Calculations on ordered Si0.5Ge0.375Sn0.125 (Cm) with PBEsol yield a V/N of 23 Å3/atom.

With HISS, we obtain for Hf3ZrN (Pm-3m) a V/N of 18 Å3/atom.

Calculations on Ag4TeS5 (I4/m) with PET-OMat-S (machine-learned potential) yield a V/N of 20 Å3/atom.

Calculations on Ba3In2As3P (Cm) with HSE06 yield a V/N of 31 Å3/atom.

With r²SCAN, we obtain for Fe10B4GaGe (I422) a V/N of 10 Å3/atom.

Calculations on NaSnF2Br (P21/m) with r²SCAN yield a V/N of 21 Å3/atom.

With MACE-MPA-0 (machine-learned potential), we obtain for Mg4Zn4S3O2SeTe2 (Pmm2) a V/N of 21 Å3/atom.

Calculations on HfTl2Ga (Fmmm) with HSE12s yield a V/N of 22 Å3/atom.

With r²SCAN, we obtain for Ta2AlO6 (P42/mnm) a V/N of 11 Å3/atom.

Calculations on Co2TeO3Cl2 (P21/m) with rVV10 (remark: doubtful: it relaxed to a cell whose proportions differ from the given one's by over 8%) yield a V/N of 17 Å3/atom.

Calculations on CoNiPtSi3 (Pm) with PBEsol yield a V/N of 12 Å3/atom.

With EAM (force field), we obtain for MoFe2Pt3 (P4/mmm) a V/N of 14 Å3/atom.

Calculations on Na9Ag3Sb4O16 (P2) with PBEsol yield a V/N of 13 Å3/atom.

Calculations on NbSn2PtTe8 (P2/m) with rev-vdW-DF2 yield a V/N of 29 Å3/atom.

Calculations on NiSn4 (P4/nbm) with PBEsol yield a V/N of 22 Å3/atom.

With PBEsol, we obtain for Ti2Rh2AsP (P-4m2) a V/N of 16 Å3/atom.

Calculations on BeCdHg3S5 (P1) with SevenNet-0 (machine-learned potential) yield a V/N of 24 Å3/atom.

With GFN1-xTB (tight binding), we obtain for ordered W3Se0.5S1.5 (Amm2) a V/N of 17 Å3/atom.

Calculations on Y3PdZn2 (P4/mmm) with r²SCAN yield a V/N of 22 Å3/atom.

Calculations on HgBi2 (P-3m1) with r²SCAN+D3(BJ)+SOC yield a V/N of 32 Å3/atom.

With r²SCAN, we obtain for LiSc4AgZn2 (C2/m) a V/N of 19 Å3/atom.

With r²SCAN+D3(BJ), we obtain for HfZrS2Te2 (C2/m) a V/N of 27 Å3/atom.

With r²SCAN, we obtain for theta-CuGa2 (P4/mmm) a V/N of 15 Å3/atom. Experiment gives it a volume of 15.59 Å³/atom (diffraction).

With PET-OMat-S (machine-learned potential), we obtain for NbMo2 (I4/mmm) a V/N of 17 Å3/atom.

With r²SCAN, we obtain for Sr2MgSb2 (Cmc21) a V/N of 34 Å3/atom.

With EAM (force field), we obtain for Co2AgAl (P3m1) a V/N of 14 Å3/atom.

With PET-MAD-S 1.6 (machine-learned potential), we obtain for barium hexafluorohafnate (BaHfF6) (Cmme) a V/N of 15 Å3/atom.

Calculations on Sr4AsP3F4 (Cm) with HSE06 yield a V/N of 20 Å3/atom.

Calculations on Nb2CSi (P63/mmc) with r²SCAN yield a V/N of 14 Å3/atom.

Calculations on In3SbTe2 (P-3m1) with PBEsol yield a V/N of 28 Å3/atom.

With PBEsol, we obtain for Zr3O (P6322) a V/N of 17 Å3/atom. When Zr3O (R-3c) is measured, the volume is 17.83 Å³/atom (diffraction).

With MACE-MPA-0 (machine-learned potential), we obtain for FeCo2Ni2 (R3m) a V/N of 11 Å3/atom.